Computed values

Experimentally, LiAlSe2 (Pna21) has a band gap of 3.6 eV (powder, optical band gap). tetragonal LiAlSe2 in I-42d was studied in evGW@r²SCAN, where its computed Eg^dir equals 4.886 eV. InAl4PAs4 in R3m (-0.75% uniaxial strain along [0001]) was studied in GGA-PBEsol, where its mean atomic volume equals 23 A^3/atom. monoclinic CaGaAlSe2S2 in P2_1 ((010) plane strained biaxially by -1.6%) was studied in GGA-PBEsol, where its lowest zone-center optical phonon frequency (negative if imaginary) equals 38.41 cm⁻¹, its average electronic part of the relative permittivity equals 5.919 and its zero-frequency electronic refractive index (directional average) equals 2.433. tetragonal KRbAg2Se2 in P4mm was studied in PET-MAD-S 1.6 (machine-learned potential), where its maximum zone-centre phonon frequency ω_max of the modelled cell equals 140.9 cm⁻¹ and its enthalpy of mixing ΔH_mix from the P4/nmm end members KAgSe and RbAgSe equals 3.909 meV per atom.